DFT results

## tetragonal ordered AgAl0.5In0.5Te2 (I-4, no. 82)
PBEsol+D3(BJ) results
orientationally averaged effective hole mass (harmonic average): 0.175 mₑ

## trigonal Ti2CN (P-3m1, no. 164)
PET-MAD-S 1.6 (machine-learned potential) results
V/N: 9.8 Å³/atom

## trigonal YGaO3 (P3m1, no. 156)
DFT (PBE) results
V/N: 13.3 Å³/atom

## monoclinic ordered TiVSi1.5Ge0.5 (Pm, no. 6), -1% strain applied along the [010] axis
DFT (PBE) results
V/N: 14.4 Å³/atom

## monoclinic ordered SnSi1.5Ge0.5C2 (Cm, no. 8), ε_biax = +3% in the (001) plane
SevenNet-l3i5 (machine-learned potential) results
V/N: 15.3 Å³/atom

## 1T-hafnium diselenide
HSE06@PBE results
theoretical E_g (direct): 2.282 eV
lab value: smallest direct gap = 2.02 eV (1T, reflectivity)

## hexagonal Fe2Si (diiron silicide) (P6_3/mmc, no. 194)
optB88-vdW results
electronic DOS in a window of about ±0.2 eV centered on the Fermi energy: 1.017 states/eV per atom
spin polarization around the Fermi energy: -40.74 %
maximum site-projected spin moment: 2.037 Bohr magnetons

## cubic Sc3GaSi (Pm-3m, no. 221)
rev-vdW-DF2 results
V/N: 24.1 Å³/atom

## BaTiTe2H2 (Pmm2)
DFT (PBEsol) results
theoretical electronic band gap: 0.24 eV

## ordered W0.5Mo0.5S2, two-dimensional crystal, under an in-plane biaxial strain of -0.5%
DFT (PBE) results
E(ε) − E(0): 1.014 meV/atom
avg. in-plane σ_2D (tension > 0): -0.905 N/m

## antiperovskite Mn3PdN (Pm-3m)
DFT (PBEsol) results
remark: not the ground state
electronic DOS in a window of about ±0.2 eV centered on the Fermi energy: 0.845 states/eV per atom
spin polarization around the Fermi energy: 4.67 %
C12: 98.20 GPa
C44: 53.92 GPa
maximum site-projected spin moment: 2.788 Bohr magnetons

## trigonal selenium, +6.75% shear deformation between [1-100] and [0001]
PET-MAD-S 1.6+D3(BJ) (machine-learned potential) results
remark: doubtful: it relaxed to a cell whose proportions differ from the given one's by over 8%
E(ε) − E(0): 5.607 meV/atom
shearing stress (τ): 0.924 GPa

## monoclinic ordered Si0.5Ge0.5 (Cm, no. 8), under 1 GPa pressure
GFN1-xTB (tight binding) results
remark: without LO-TO splitting
ω_max(Γ): 440 1/cm
lab value: Si0.5Ge0.5 (diamond-type random alloy, Fd-3m): highest zone-centre phonon = 490 cm⁻¹ (film, 300 K, Raman scattering)

## monoclinic SnSi2Ge3 (Cc, no. 9), ε_biax = -0.75% in the (001) plane
r2SCAN+rVV10 results
theoretical E_g (direct): 0.943 eV

## monoclinic VNbO4 (P2_1, no. 4), treated as non-magnetic
DFT (PBE) results
lattice parameter a: 5.569 Å
lattice constant b: 4.776 Å
c: 5.574 Å
crystal density: 5.241 g/cm3
average nearest-neighbour interatomic distance: 1.974 Å

## LaGdO3 (P3m1), +2% biaxial strain in the (0001) plane
r2SCAN+rVV10 results
maximum site-projected spin moment: 6.758 Bohr magnetons

## WMoO6 (P21), -2.25% uniaxial strain along [010]
DFT (PBE) results
remark: doubtful
CBM effective mass: 0.64 mₑ

## trigonal Al3NP2 (P3m1, no. 156)
MACE-MPA-0 (machine-learned potential) results
lowest optical phonon frequency at Γ (imaginary shown as negative): 95.71 1/cm

## trigonal TaSi2C3 (P3m1, no. 156)
DFT (PBE) results
electronic DOS in a window of about ±0.4 eV centered on the Fermi energy: 0.262 states/eV per atom

## orthorhombic CdSn2CuO4 (Imm2, no. 44)
DFT (PBE) results
crystal density: 5.416 g/cm3
average nearest-neighbour interatomic distance: 2.084 Å
lattice parameter a: 5.534 Å
lattice constant b: 5.607 Å
c: 9.432 Å
mean distance between the copper site and the 4 closest atoms: 1.991 Å

## tetragonal CaPbTe2 (P4/mmm, no. 123)
DFT (PBE) results
V/N: 34.2 Å³/atom

## rhombohedral ordered LaAl0.5Ga0.5O3 (R-3, no. 148)
MACE-MPA-0 (machine-learned potential) results
V/N: 11.6 Å³/atom

## monoclinic SnSi3CGe3 (Cm, no. 8)
DFT (PBE) results
V/N: 20.3 Å³/atom

## monoclinic Fe2CoNiB4 (Pm, no. 6), ε_biax = +1% in the (010) plane
DFT (PBEsol) results
electronic DOS in a window of about ±0.2 eV centered on the Fermi energy: 0.465 states/eV per atom
spin polarization around the Fermi energy: -51.58 %
maximum site-projected spin moment: 0.741 Bohr magnetons
E(ε) − E(0): 1.739 meV/atom
mean in-plane stress (negative in compression): 3.979 GPa

## orthorhombic NbVN2 (Pmm2, no. 25)
DFT (PBEsol) results
formation energy from the elements: -1.28 eV/atom

## trigonal HfSn2Se6 (P-3m1, no. 164)
DFT (PBE) results
remark: doubtful: it includes the strain energy of another functional's geometry
formation energy from the elements: -0.66 eV/atom

## Nb4S5Se3 (P3m1)
rev-vdW-DF2 results
remark: doubtful
electronic DOS in a window of about ±0.4 eV centered on the Fermi energy: 0.700 states/eV per atom

## CaCu5-type LaCo5, ε_biax = +2% in the (0001) plane
DFT (PBEsol) results
magnetization M: 1.20 μ_B/atom
lab value: unstrained LaCo5 (P6/mmm): saturation moment per atom = 1.41 μB (4.2 K, magnetization)

## orthorhombic AgInSTe (I2_12_12_1, no. 24), -2.25% strain applied along the [010] axis
PBE+D3 results
theoretical electronic band gap: 0.35 eV

## hexagonal AlBN2 (P-6m2, no. 187)
SevenNet-0 (machine-learned potential) results
remark: doubtful: it includes the strain energy of another functional's geometry
formation energy from the elements: -0.48 eV/atom

## 24R-silicon carbide, (0001) in-plane biaxial strain of +3%, no out-of-plane cell relaxation
DFT (PBEsol) results
CBM effective mass: 0.41 mₑ
lab value: unstrained SiC (phase not stated): electron mass = 0.6 m_e

## rhombohedral Ti4C3 (R3m, no. 160)
GFN1-xTB (tight binding) results
V/N: 11.1 Å³/atom